## Al2ScBiO6 (I-42m, No. 121)
GGA-PBEsol results
mean atomic volume: 10 Å³/atom

## ordered Ga1.5Al0.5O3 (Cm, No. 8), uniaxial [010] strain of +1%
HSE06@PBE results
calculated bandgap energy: 4.5 eV
experimental value: Ga1.5Al0.5O3 (alloy, monoclinic beta, C2/m): band gap = 5.15 eV (film, XPS energy loss onset)

## InSe, two-dimensional (2D) nanosheet, uniaxially strained in-plane by +1.6%, normal to a shortest lattice vector, remaining dimensions unchanged
GGA-PBE results
EA: 4.7 eV

## PtCoOSe (R3m)
r²SCAN results
remark: doubtful
average DOS within approximately ±0.2 eV of the Fermi level: 0.321 states/eV per atom
mean magnitude of the group velocity on the Fermi surface: 3.951 10⁵ m/s

## ZnCdSeTe (R3m, No. 160)
Stillinger-Weber (force field) results
remark: without LO-TO splitting
highest phonon wavenumber at q = 0 (without LO–TO splitting): 297 cm⁻¹

## ordered VTe1.5S0.5, two-dimensional (2D) nanosheet
GGA-PBEsol results
remark: doubtful
vacuum work function: 4.9 eV

## MoZrN2 (P-3m1, No. 164)
GGA-PBE results
mean atomic volume: 11 Å³/atom

## PtSn3S6Se2 (Cm, No. 8)
r2SCAN+D3(BJ) results
mean atomic volume: 23 Å³/atom

## C40 TaSi2 (P6422, No. 181), under biaxial strain of -2.25% in the (11-20) plane, other dimensions fixed
GGA-PBE results
average DOS within approximately ±0.2 eV of the Fermi level: 0.310 states/eV per atom

## Ag5SbS4 (Cmc21), +2% biaxial strain in the (010) plane
GGA-PBEsol results
maximum first-shell bond length around sulfur: 2.910 angstrom
lattice strain perpendicular to the (010) planes: -2.314 %

## Fe3ReGe8 (C222, No. 21)
SevenNet-0 (machine-learned potential) results
remark: doubtful: it relaxed to a cell whose proportions differ from the given one's by over 8%
mean atomic volume: 15 Å³/atom

## anti-Ruddlesden–Popper Ca4As2O (I4/mmm), -1% uniaxial strain along [001]
GGA-PBEsol results
mean atomic volume: 22 Å³/atom

## Ca2NF (P-3m1, No. 164)
PET-MAD-S 1.6+D3(BJ) (machine-learned potential) results
lowest q = 0 optical phonon frequency ν_opt (minus sign if imaginary): 66.25 cm⁻¹

## perovskite CaCsF3, ε_biax = +2% in the (001) plane
PET-OMAD-S+D3(BJ) (machine-learned potential) results
mean atomic volume: 18 Å³/atom

## ordered K0.8Na0.2Cl (I4/m, No. 87), at p = 4 GPa
GGA-PBE results
mean atomic volume: 26 Å³/atom

## NaSbTe2 (R-3m, No. 166), uniaxial [0001] strain of +3.6%
GLLB-SC results
hole effective mass (harmonic mean over directions): 0.656 m0

## Ru2IrTiSi4 (Pm, No. 6)
SevenNet-l3i5 (machine-learned potential) results
mean atomic volume: 14 Å³/atom

## Fe2ScGe2 (Pbcm, No. 57)
GGA-PBE results
magnetic moment: 0.0 Bohr magnetons per atom

## Zn2CdS3 (P3m1, No. 156), uniaxial [1-100] strain of -3.6%
RPBE results
me*: 0.17 m0

## B1 BaSe
GGA-PBEsol results
Poisson's ratio (Hill): 0.262
isotropic aggregate VP: 3.720 km s⁻¹
shear sound speed (polycrystalline): 2.112 km s⁻¹
Debye characteristic temperature from elastic data: 213.4 K

## ZrTiSi2 (P21/m), +3% biaxial strain in the (100) plane, other dimensions held
GGA-PBEsol results
average nearest-neighbor distance: 2.575 angstrom
shortest center-to-vertex distance in the Zr coordination polyhedron: 2.679 angstrom
maximum first-shell bond length around zirconium: 2.878 angstrom

## Cd5S2Se2Te (I-4m2)
PET-OMat-S (machine-learned potential) results
compression modulus: 45 GPa

## demicheleite-(Cl) (BiSCl) (Pnma), +1% biaxial strain in the (001) plane
SevenNet-0+D3(BJ) (machine-learned potential) results
total energy per atom referenced to zero strain: 0.425 meV per atom
average in-plane stress (tensile positive): 0.267 GPa

## SrBr2 (Fm-3m, No. 225), using the SrCl2 cell parameters
PW91 results
compression modulus: 61 GPa